Computed values

* C15 Zn2Zr: PET-MAD-S 1.6 (machine-learned potential) formation energy per atom -0.36 eV per atom; vs expt.: formation enthalpy = -0.512 eV/atom (298 K)
* L12 Pt3Zn (Pm-3m, #221): DFT (LDA) mean atomic volume 14.2 Å³/atom; vs expt.: volume = 14.75 Å³/atom (diffraction)
* tetragonal Al2InNAs2 (I-4m2, #119), -1% (001) biaxial strain: DFT-PBEsol mean atomic volume 18.9 Å³/atom
* inverse perovskite Sr3NSb, at a pressure of 1 GPa: HSE06@PBE calculated Eg^dir 1.116 eV; vs expt.: Sr3NSb (Pm-3m) at ambient pressure: band gap = 1.15 eV (powder, diffuse reflectance)
* rhombohedral ordered YSc0.5In0.5N2 (R-3m, #166): PET-OMAD-S (machine-learned potential) formation energy per atom -1.40 eV per atom
* B2 WTa: DFT-PBE mean atomic volume 17.0 Å³/atom
* cubic cadmium(II) telluride, -0.5% (001) biaxial strain: PBE+SOC hole effective mass mh* harmonically averaged over directions 0.114 m_0; vs expt.: unstrained CdTe (F-43m): hole mass = 0.72 mₑ (of the heavy hole)
* rutile-type osmium(IV) oxide, at a pressure of 15 GPa: DFT-PBE electronic DOS in a window of about ±0.2 eV centered on the Fermi energy 0.431 states/eV per atom
* tetragonal Sb2AlP3 (I-4m2, #119): DFT-PBEsol calculated electronic band gap 0.00 eV
* Ti2PtAl (P4/mmm): MACE-MPA-0 (machine-learned potential) mean atomic volume 16.0 Å³/atom
* rocksalt calcium monosulfide (Fm-3m, #225): DFT-PBE hole effective mass mh* harmonically averaged over directions 0.492 m_0
* perovskite KMgF3 (Pm-3m), +0.8% biaxial strain in the (001) plane: WC mean atomic volume 12.9 Å³/atom; vs expt.: unstrained KMgF3 (Pm-3m): volume = 12.67 Å³/atom (diffraction)
* pyrite ferrous disulfide (Pa-3, #205), at a pressure of 15 GPa: GLLB-SC electron effective mass 0.39 m_0
* rhombohedral AlBAs2 (R3m, #160), -2.25% (0001) biaxial strain: DFT-PBEsol lattice constant a 3.595 Å, c-axis length 18.78 Å, calculated density 4.447 g cm⁻³, average nearest-neighbor distance ⟨dNN⟩ 2.163 Å, minimum first-shell coordination distance d_min of B 2.070 Å, maximum first-shell bond length around boron 2.176 Å
* cubic Mg-Li-Bi compound MgLiBi (F-43m, #216): PET-OMAD-S (machine-learned potential) modulus of rigidity (Hill average) 17.24 GPa, E_Hill 45.03 GPa, c11 51.95 GPa, c12 32.12 GPa, c44 24.96 GPa, ν (Hill average) 0.306
* B2 RhAl (Pm-3m), at 3 GPa: DFT-PBEsol lattice constant a 2.959 Å, calculated density 8.328 g cm⁻³, average nearest-neighbor distance ⟨dNN⟩ 2.562 Å, minimum first-shell coordination distance d_min of Rh 2.562 Å, maximum first-shell bond length around rhodium 2.562 Å, ΔV/V0 -1.349 %; vs expt.: RhAl (CsCl type, Pm-3m) at ambient pressure: a = 2.986 Å; RhAl (Pm-3m) at ambient pressure: density = 8.1 g/cm³ (X-ray)
* ZnTe (F-43m), +1% biaxial strain in the (001) plane: WC electron effective mass 0.08 m_0; vs expt.: unstrained ZnTe (cubic, F-43m): electron mass = 0.122 m_e
* tetragonal ordered CdS0.5Se0.5 (P-4m2, #115): GW (G0W0@PBE) calculated Eg^dir 1.548 eV
* 1T-stannic sulfide, -1% (0001) biaxial strain: r2SCAN+D3(BJ) mean atomic volume 22.6 Å³/atom
* trigonal niobium hemicarbide (P-3m1, #164), at a pressure of 6 GPa: PET-OMAD-S (machine-learned potential) mean atomic volume 13.4 Å³/atom
* spinel dimagnesium silicate, +0.8% (001) biaxial strain: DFT-PBEsol strain energy Es 1.167 meV/atom, mean in-plane stress σ∥ (positive = tensile) 2.781 GPa
* hexagonal elemental tin (P63/mmc, #194): DFT-PBEsol (remark: doubtful) calculated density 5.657 g cm⁻³; vs expt.: Sn (white (β), I41/amd): density = 7.28 g/cm³ (298 K)
* tetragonal ordered Ta0.5Nb0.5C (P4/mmm, #123): DFT-PBEsol mean atomic volume 11.0 Å³/atom
* zincblende zinc monoselenide (F-43m, #216), (111)-plane biaxial strain: +2%, cell clamped out of plane: HSEsol calculated electronic band gap 2.12 eV; vs expt.: unstrained ZnSe (cubic, F-43m): band gap = 2.67 eV (300 K)
* Ga3AlP4 (P-4m2): PBE0 calculated Eg^dir 2.969 eV
* zincblende beryllium selenide, at a pressure of 4 GPa: PET-OMAD-S (machine-learned potential) (remark: without LO-TO splitting) top zone-centre optical mode 543 cm^-1; vs expt.: BeSe (F-43m): highest zone-centre phonon = 501 cm⁻¹ (film, Raman scattering)
* rhombohedral NaNCO (R3m, #160): DFT (LDA) calculated Eg^dir 4.484 eV
* B2 caesium bromide: DFT-PBEsol calculated Eg^dir 4.425 eV; vs expt.: band gap = 7.3 eV (CsCl type, mostly low-temperature values)
* trigonal W-Ta compound W2Ta (P-3m1, #164): DFT-PBE electronic DOS in a window of about ±0.2 eV centered on the Fermi energy 0.442 states/eV per atom, orientationally averaged unscreened plasma frequency 7.129 eV, in-plane Drude plasma frequency 7.104 eV, Drude ħω_p (c-axis component) 7.179 eV, bulk resistivity × MFP, directional mean 8.904 10⁻¹⁶ Ω m², ab-plane ρ × λ 8.995 10⁻¹⁶ Ω m²
* rhombohedral Ni3Y2S2 (nickel yttrium sulfide) (R-3m, #166): DFT-PBEsol formation energy per atom -0.88 eV per atom
* wurtzite zinc monosulfide: DFT-PBEsol c33 150.7 GPa, c44 28.37 GPa, ν (Hill average) 0.313, longitudinal wave velocity of the polycrystalline aggregate 5.430 km/s, transverse sound velocity vt of the polycrystalline aggregate 2.834 km/s, Debye temperature ΘD from the average sound velocity 352.7 K; vs expt.: C33 = 138 GPa (single crystal, ultrasonic), C44 = 28.6 GPa, Poisson's ratio = 0.31 (single crystal); ZnS (phase not stated): longitudinal speed of sound = 5.47 km/s; ZnS (sphalerite, F-43m): transverse speed of sound = 2.56 km/s (mean value for mineral); ZnS (zincblende, F-43m): Debye temperature = 315 K
* tetragonal ordered In0.5Al0.5P (P-4m2, #115), uniaxial strain ∥ [110]: +0.8%: DFT-PBEsol mean atomic volume 22.8 Å³/atom